According to PET-OMAD-S (machine-learned potential), ScInAl<sub>2</sub>N<sub>4</sub> (space group I-4, No. 82) has an average volume per atom of 12.5 Å^3/atom.

According to PET-OMAD-S+D3(BJ) (machine-learned potential), 3R-WS<sub>2</sub> (space group R3m, No. 160) (under 1.5 GPa) has an average volume per atom of 16.2 Å^3/atom. Experiment gives WS2 (R3m) at ambient pressure a volume of 17.74 Å³/atom (diffraction).

At the PBE level, In<sub>8</sub>P<sub>7</sub>As (space group Cm, No. 8) ((010) in-plane biaxial strain of -3%) shows an average volume per atom of 25.8 Å^3/atom.

At the PBEsol level, CsLuC2O6 (space group C2/c) (-1% uniaxial strain along [100]) shows an average volume per atom of 15.0 Å^3/atom.